When Ti<sub>6</sub>NbN<sub>7</sub> [R-3m, rhombohedral] (at 9 GPa) is calculated with GFN1-xTB (tight binding), the volume is 8 Å^3/atom.
In experiments on TiS3 (P21/m), the volume is 18.12 Å³/atom (293 K, diffraction). When TiS3 [P21/m] is calculated with r2SCAN+D3(BJ), the volume is 18 Å^3/atom.
When TaW<sub>2</sub>MoSe<sub>8</sub> [P3m1, trigonal] (-3.6% equibiaxial strain in (0001)) is calculated with PBE+D3(BJ), the volume is 19 Å^3/atom.
When InGa<sub>2</sub>AlSb<sub>2</sub>As<sub>2</sub> [Cm, monoclinic] (at 2 GPa) is calculated with PET-MAD-S 1.6 (machine-learned potential), the volume is 26 Å^3/atom.
When ZrVSiGe [Pmm2] (-1.2% biaxial strain in the (001) plane) is calculated with vdW-DF-cx, the volume is 16 Å^3/atom.
In the lab, BiI (C2/m) shows a volume of 39.31 Å³/atom (diffraction). We ran DFT (LDA) on BiI [Fm-3m, cubic] and found that its volume is 36 Å^3/atom.
When BaSrZr2O6 [I-42m] is calculated with SevenNet-l3i5 (machine-learned potential), the volume is 15 Å^3/atom.
When PdCoOS [R3m, rhombohedral] (-1.2% [0001] uniaxial strain) is calculated with AM05, the volume is 13 Å^3/atom.
We ran DFT-PBE on Mn<sub>2</sub>Ru<sub>3</sub>Si<sub>3</sub> [Pbam, orthorhombic] and found that its volume is 13 Å^3/atom.
We ran DFT-PBE on Rh<sub>4</sub>CoPb<sub>2</sub>P [Pbam, orthorhombic] and found that its volume is 16 Å^3/atom.
We ran PBE+D3(BJ) on Sn<sub>2</sub>SSe<sub>3</sub> [P3m1, trigonal] (at 4.5 GPa) and found that its volume is 22 Å^3/atom.
We ran DFT-PBEsol on KP<sub>2</sub> [Fd-3m, cubic] and found that its volume is 19 Å^3/atom.
When Zr<sub>3</sub>Mo<sub>2</sub>N<sub>5</sub> [R-3m, rhombohedral] is calculated with DFT-PBEsol, the volume is 11 Å^3/atom.
We ran SevenNet-0 (machine-learned potential) on CdMgS<sub>2</sub> [R3m, rhombohedral] (+1.5% equibiaxial strain in (0001)) and found that its volume is 25 Å^3/atom.
When TaW<sub>6</sub> [C2/m, monoclinic] (-3.6% equibiaxial strain in (001)) is calculated with CHGNet 0.3.0 (machine-learned potential), the volume is 16 Å^3/atom.
We ran MACE-MPA-0 (machine-learned potential) on BAlSb<sub>2</sub> [R3m, rhombohedral] (-0.5% equibiaxial strain in (0001)) and found that its volume is 24 Å^3/atom.